[DFT (r2SCAN)] PrTiGe in P4/nmm (remark: doubtful): density of states N(E) averaged over approximately EF ± 0.2 eV = 1.164 states/eV per atom, spin polarization near the Fermi level = 24.83 %
[HSE12s+SOC] IrNiCu2 in C2/m, -1% biaxial strain in the (100) plane: density of states N(E) averaged over approximately EF ± 0.2 eV = 0.324 states/eV per atom, ⟨vF⟩ = 5.674 10⁵ m/s
[DFT (r2SCAN)] Zr5Rh4Co in P4/mmm: density of states N(E) averaged over approximately EF ± 0.2 eV = 1.002 states/eV per atom
[vdW-DF-cx] TaCo2Al in Fm-3m: density of states N(E) averaged over approximately EF ± 0.2 eV = 0.658 states/eV per atom, ⟨vF⟩ = 2.465 10⁵ m/s, spin polarization near the Fermi level = -0.61 %, largest atomic spin magnetic moment = 0.823 μB [experiment: ordered moment 0.75 μB (for Co)]
[DFT (r2SCAN)] W1 Y2 in #139, at 2 gigapascals: density of states N(E) averaged over approximately EF ± 0.2 eV = 1.412 states/eV per atom, ⟨vF⟩ = 3.491 10⁵ m/s
[r2SCAN+SOC] In5 Pd1 Y3 in #189, +1.5% uniaxial strain parallel to [1-100]: density of states N(E) averaged over approximately EF ± 0.2 eV = 0.296 states/eV per atom, energy relative to the unstrained structure = 1.665 meV per atom, longitudinal stress in uniaxial tension (+) or compression (−) = 1.481 GPa
[r2SCAN+SOC] Sn4C2TeSe in P-6m2: density of states N(E) averaged over approximately EF ± 0.2 eV = 0.386 states/eV per atom
[rMS-RPBEl] Hg1 Pb3 Te4 in #123 (remark: doubtful: the average over energy may be far from the value at the Fermi level itself, and can even change the other way): density of states N(E) averaged over approximately EF ± 0.2 eV = 0.399 states/eV per atom
[DFT-PBEsol] YNi2Ge2 in P4/nmm: density of states N(E) averaged over approximately EF ± 0.2 eV = 0.571 states/eV per atom
[DFT-PBEsol] Nb1 Ta1 W6 in #123, under biaxial strain of +3% in the (001) plane, other dimensions fixed (remark: doubtful: the k-mesh, or the interpolation on it, may be too coarse): density of states N(E) averaged over approximately EF ± 0.2 eV = 0.383 states/eV per atom
[DFT (r2SCAN)] N2 Sc3 Sn2 Ti1 in #156: density of states N(E) averaged over approximately EF ± 0.2 eV = 0.384 states/eV per atom
[r2SCAN-L] Hg1 Pt2 Sc1 in #123: density of states N(E) averaged over approximately EF ± 0.2 eV = 0.502 states/eV per atom, ⟨vF⟩ = 5.036 10⁵ m/s
[vdW-DF] anti-ThCr2Si2-type La2BiO2: density of states N(E) averaged over approximately EF ± 0.2 eV = 0.173 states/eV per atom
[DFT-PBEsol] Cr1 N3 Ti2 in #139, under biaxial strain of -2.25% in the (001) plane, other dimensions fixed: density of states N(E) averaged over approximately EF ± 0.2 eV = 0.347 states/eV per atom, spin polarization near the Fermi level = -12.84 %, largest atomic spin magnetic moment = 1.910 μB, MAE per atom (> 0 for easy axis) = 0.028 meV per atom, uniaxial magnetocrystalline anisotropy constant Ku (positive for easy axis) = 0.511 MJ/m³, orbital moment m_orb of the most strongly magnetic element = -0.034 μB
[DFT-PBEsol] PbGeSi in P-3m1, +2.4% biaxial strain in the (0001) plane, other dimensions held: density of states N(E) averaged over approximately EF ± 0.2 eV = 0.532 states/eV per atom, energy relative to the unstrained structure = 9.852 meV per atom, average in-plane stress (σxx + σyy)/2 (tensile > 0) = 2.469 GPa
[DFT (r2SCAN)] Pd2 Pt5 W1 in #69: density of states N(E) averaged over approximately EF ± 0.2 eV = 0.809 states/eV per atom